{"formula": "orthorhombic B15PN16", "sg": "Cmc2_1", "xc": "HSE06+D3", "magnetic moment [Bohr magnetons per atom]": 0.00}
{"formula": "hexagonal Zr3GeC2", "sg": "P6_3/mmc", "case": "(10-11) slab", "xc": "r2SCAN", "γ_surf [J/m2]": 2.08}
{"formula": "triclinic SbI3Br2Cl6", "sg": "P-1", "xc": "r2SCAN+D4", "magnetic moment [Bohr magnetons per atom]": 0.00}
{"formula": "hexagonal In2V3Cl8", "sg": "P6_3/mmc", "xc": "r2SCAN+rVV10", "energy above the convex hull of competing phases [meV per atom]": 51}
{"formula": "orthorhombic LaYAl2O6", "sg": "Pmn2_1", "xc": "HSE06", "calculated band-gap energy [eV]": 6.37}
{"formula": "hexagonal Al4W3N8", "sg": "P6_3/mmc", "xc": "HSE06", "calculated band-gap energy [eV]": 0.06}
{"formula": "rhombohedral FeTiN2", "sg": "R-3m", "xc": "r2SCAN", "formation enthalpy [eV/atom]": -1.00}
{"formula": "tetragonal Na2BeSiSe4", "sg": "I-4", "case": "(100) slab", "xc": "r2SCAN", "ionization energy [eV]": 6.17}
{"formula": "trigonal InSe", "sg": "P-3m1", "experiment": "InSe (phase not stated): band gap = 1.2 eV (approximate)", "xc": "r2SCAN+rVV10", "calculated band-gap energy [eV]": 0.64}
{"formula": "trigonal Mg3AsP", "sg": "P3m1", "xc": "HSE06 with spin-orbit coupling", "calculated band-gap energy [eV]": 1.68}
{"formula": "orthorhombic Cs2ZnTiSe4", "sg": "Fddd", "xc": "r2SCAN+rVV10", "volumetric mass density [g/cm^3]": 4.36, "energy above the convex hull of competing phases [meV per atom]": -18, "cohesive energy of the solid [eV/atom]": 3.73}
{"formula": "cubic Os2FeSb", "sg": "Fm-3m", "case": "(311) slab", "xc": "r2SCAN", "vacuum work function [eV]": 4.63}
{"formula": "Sn2(AsO4)(PO4)(OH)2·2H2O", "sg": "P1", "xc": "r2SCAN", "bulk modulus B0 [GPa]": 42}
{"formula": "orthorhombic InAlP2", "sg": "Pmc2_1", "xc": "r2SCAN", "volumetric mass density [g/cm^3]": 3.68, "energy above the convex hull of competing phases [meV per atom]": 11, "cohesive energy of the solid [eV/atom]": 3.74}
{"formula": "monoclinic CuAu2V3O12", "sg": "C2/c", "xc": "r2SCAN+U", "bulk modulus B0 [GPa]": 18}
{"formula": "triclinic Ag3V(SO4)3", "sg": "P-1", "case": "(110) slab", "xc": "r2SCAN", "ionization energy [eV]": 5.93}
{"formula": "tetragonal Pt2ZnAl", "sg": "P4/mmm", "case": "(111) slab", "xc": "r2SCAN", "adsorption energy of intact CO2 (r²SCAN) [eV]": -0.25}
{"formula": "cubic LiThCu4", "sg": "F-43m", "xc": "RPBE", "DFT (RPBE) adsorption energy for O* [eV]": -1.67}
{"formula": "rocksalt YbO", "experiment": "YbO (Fm-3m): band gap = 0.25 eV (film, optical absorption)", "xc": "HSE06", "calculated minimum vertical gap between the valence and conduction bands [eV]": 0.75}
{"formula": "tetragonal Cs2NaGdHF5", "sg": "I4mm", "case": "(001) slab", "xc": "r2SCAN", "γ_surf [J/m2]": 0.34}
{"formula": "Rb7CuPu8Cl48", "sg": "P3", "xc": "r2SCAN+U", "formation enthalpy [eV/atom]": -1.76}
{"formula": "tetragonal Nb3Re2Sn2", "sg": "I4/mmm", "xc": "r2SCAN", "bulk modulus B0 [GPa]": 151}
{"formula": "cubic MgIr2O4", "sg": "Fd-3m", "xc": "r2SCAN", "formation enthalpy [eV/atom]": -1.20}
{"formula": "hexagonal Nb16Sn5C12", "sg": "P6_3/mmc", "xc": "r2SCAN+rVV10", "volumetric mass density [g/cm^3]": 8.15, "energy above the convex hull of competing phases [meV per atom]": 27, "cohesive energy of the solid [eV/atom]": 7.19, "density of states at the Fermi level [per eV per atom]": 0.41}
{"formula": "orthorhombic CdAl4As2Se4", "sg": "C222", "xc": "G0W0 with spin-orbit coupling", "calculated band-gap energy [eV]": 2.80}
{"formula": "trigonal Cr3C6Te4", "sg": "P-3m1", "xc": "r2SCAN", "volume [Å^3/atom]": 19.6}
{"formula": "cubic Nd3Ru4Ge13", "sg": "Pm-3n", "case": "compare: mixture", "xc": "RPBE against the same mixture relaxed again", "ΔE_RPBE vs. competing-phase mixture [meV per atom]": 46}
{"formula": "tetragonal KAu3Ga4", "sg": "P4/mmm", "xc": "r2SCAN", "magnetic moment [Bohr magnetons per atom]": 0.00}
{"formula": "CuSb", "sg": "P21/m", "xc": "r2SCAN", "magnetic moment [Bohr magnetons per atom]": 0.00}
{"formula": "orthorhombic As2S9", "sg": "C222_1", "xc": "r2SCAN+rVV10", "volume [Å^3/atom]": 26.6}
{"formula": "monoclinic Zn29PtTe24S6", "sg": "C2", "xc": "HSEsol", "remark": "the magnetic order is undecided", "largest atomic magnetic moment [μ_B]": 0.68, "magnetic polarization J [T]": 0.01}
{"formula": "orthorhombic Hf3SiN", "sg": "Cmcm", "xc": "r2SCAN", "magnetic moment [Bohr magnetons per atom]": 0.00}